DFT results

Task: estimate the CHGNet 0.3.0 (machine-learned potential) result for zircon-type lanthanum orthovanadate (pressure: 1.5 GPa).
Answer: cell volume per atom 15.3 Å³ per atom
In the lab, LaVO4 (P21/c) at ambient pressure shows a volume of 13.90 Å³/atom (293 K, diffraction).

Q: What does Stillinger-Weber (force field) give for rhombohedral Zn4HgSe2Te3 in R3m, rhombohedral (uniaxial ε_[11-20] = +2.4%, ε⊥ = 0)?
A: The lowest zone-center optical phonon frequency (negative if imaginary) is 29.05 1/cm.

Task: estimate the SCAN result for Cu3Au-type Ir3Nb.
Answer: DOS within ~0.2 eV of EF 0.283 states/eV per atom and mean magnitude of the group velocity on the Fermi surface 7.034 10⁵ m/s

Q: What does mTASK give for cubic HgBaNaSb in F-43m, cubic (remark: doubtful)?
A: The me* is 0.24 mₑ.

Q: What does HSE give for tetragonal lead titanium oxide in P4mm, tetragonal (sheared by +3% between the [110] and [001] axes)?
A: The calculated band gap Eg is 3.21 eV.

Task: estimate the PBEsol+D3(BJ) result for tetragonal Cd2SiGeN4 in I-4, tetragonal.
Answer: cell volume per atom 12.1 Å³ per atom

Task: estimate the r2SCAN+D3(BJ) result for monoclinic ScLuCF2 in C2/m, monoclinic (remark: doubtful).
Answer: me* 0.63 mₑ

Q: What does GGA-PBEsol give for monoclinic sodium nitrite (NaNO2) in C2, monoclinic (remark: without LO-TO splitting)?
A: The maximum zone-center phonon frequency (no LO-TO splitting) is 1340 1/cm.
In experiments on NaNO2 (Imm2), the highest zone-centre phonon is 1327 cm⁻¹ (powder, Raman).

Task: estimate the HSE result for tetragonal MoFr2OI5 in I4mm, tetragonal (uniaxial strain ε = -4.5% along [110]) (remark: not the ground state).
Answer: net magnetic moment μ 0.11 μB/atom

Task: estimate the DFT-LDA result for BaSrHgP2 in Cmc21 (remark: doubtful: it includes the strain energy of another functional's geometry).
Answer: formation energy from the elements -0.92 eV atom⁻¹

Q: What does r2SCAN+D3(BJ) give for monoclinic Ga2In2Se2STe in Cm, monoclinic?
A: The average distance from Se to its 3 nearest neighbors is 2.575 Å and the average distance from S to its 3 nearest neighbors is 2.466 Å.

Q: What does HSE give for tetragonal FeSr2O2F2 in I4/mmm, tetragonal (uniaxial strain ε = -2.4% along [110])?
A: The net magnetic moment μ is 0.57 μB/atom.